First-principles data

Compound & Space group & System & experiment & Functional & Remark & Result \\
\hline
MnGeSe4 & C2/m & spins ferromagnetic & - & r2SCAN+rVV10 & - & density of states within about 0.4 eV of the Fermi level 0.292 states/eV per atom; spin polarisation near the Fermi level 15.32 %; largest spin moment on one atom 3.258 μB \\
RuCoCu2Al6 & P3m1 & - & - & SevenNet-0 (machine-learned potential) & without LO-TO splitting & top optical phonon 340 cm-1 \\
PbAs2O6 & P-31m & on the lattice of PbV2O6 & - & HSE & - & mean distance to the nearest neighbour 1.923 Å; mean distance from the As site to its 6 nearest neighbours 1.846 Å \\
HfZr2C2 & P3m1, #156 & - & - & MACE-MPA-0 (machine-learned potential) & - & energy of formation -0.73 eV/atom \\
ZrCo2Al & Pm-3m, #221 & - & ZrCo2Al (L2_1, Fm-3m): saturation moment per atom 0.152 μB & MS0 & - & net moment 0.36 μB/atom \\
MgAu2SiS2TeSe & Cc, #9 & - & - & r²SCAN & - & reflectance at 589 nm 21.13 %; refractive index at 589 nm 2.508; extinction coefficient at 589 nm 0.643; refractive index at 193 nm 1.897; extinction coefficient at 193 nm 1.889 \\
Al2SbAs & P-6m2 & - & - & GGA-PBEsol & - & volume 20.5 Å³/atom \\
3R-MoSe2 & - & uniaxial strain ∥ [0001]: -1% & MoSe2 (R3m): optical gap 1.54 eV (nanostructure, 1 layer, photoluminescence) & HLE17 & - & calculated band gap 1.10 eV \\
AlVNb2O8 & Cm, #8 & spin polarization neglected & - & r²SCAN & - & energy relative to the ferromagnetic start 1087 meV per V atom \\
PbHgSe2 & Pnma, #62 & - & - & HSE & doubtful: it includes the strain energy of another functional's geometry & energy of formation -0.41 eV/atom \\
TiMoN2 & P4/mmm, #123 & - & - & r²SCAN & - & density of states within about 0.2 eV of the Fermi level 0.549 states/eV per atom; mean Fermi velocity 5.568 10⁵ m/s \\
Nb3CrAl2B2 & P3m1 & - & - & GGA-PBEsol & - & elastic constant C33 254.8 GPa; elastic constant C44 139.2 GPa; Poisson's ratio (Hill average) 0.234; longitudinal speed of sound in a polycrystal 7.190 km/s; transverse speed of sound in a polycrystal 4.240 km/s; elastic Debye temperature 578.8 K \\
Ta7VAu4 & I4mm & - & - & PET-OMat-S (machine-learned potential) & without LO-TO splitting & top optical phonon 234 cm-1 \\
Na3SbTe4 & I-43m, #217 & - & - & SevenNet-l3i5+D3(BJ) (machine-learned potential) & - & volume 29.4 Å³/atom \\
ScRhSi & Pnma, #62 & - & - & r²SCAN & - & volume 15.9 Å³/atom \\
UCu2P2 & P-3m1, #164 & (10-10)-plane biaxial strain: +2.25% & - & SevenNet-l3i5 (machine-learned potential) & - & volume 17.0 Å³/atom \\
FeNi2S4 & C2/m, #12 & - & FeNi2S4 (Fd-3m): volume 15.14 Å³/atom (diffraction) & LDA & - & volume 12.9 Å³/atom \\
wolframite-type MnMoO4 & P2/c & -2.25% biaxial strain in the (001) plane, other dimensions held & - & PBEsol+DMFT & - & largest lasting moment of a d shell in the paramagnet 4.698 μB; largest instantaneous moment of a d shell 4.731 μB \\
TaWZr2S8 & P3m1, #156 & - & - & rVV10 & - & density of states within about 0.4 eV of the Fermi level 0.354 states/eV per atom; shear modulus (Hill average) 21.52 GPa; Young's modulus (Hill average) 56.33 GPa; elastic constant C11 159.2 GPa; elastic constant C12 60.69 GPa; elastic constant C13 10.46 GPa \\
C22H2F10O2Se3 & P-1 & - & - & SevenNet-l3i5+D3(BJ) (machine-learned potential) & - & volume 13.5 Å³/atom \\
Be4OsGe & F-43m, #216 & - & - & GGA-PBEsol & - & density of states within about 0.2 eV of the Fermi level 0.187 states/eV per atom; shear modulus (Hill average) 83.79 GPa; Young's modulus (Hill average) 218.8 GPa; elastic constant C11 392.5 GPa; elastic constant C12 84.85 GPa; elastic constant C44 54.42 GPa \\
Lu2BiO2 & I4/mmm, #139 & at a pressure of 2.5 GPa & - & r2SCAN+SOC & - & density of states within about 0.2 eV of the Fermi level 0.113 states/eV per atom \\
Mo6MnFeAl4C4 & Cm, #8 & under uniaxial strain of +2.4% in the [010] direction, other dimensions fixed & - & HSE & - & net moment 0.21 μB/atom \\
HfTiS2Se2 & P-3m1, #164 & - & - & MN15-L & - & density of states within about 0.2 eV of the Fermi level 0.174 states/eV per atom \\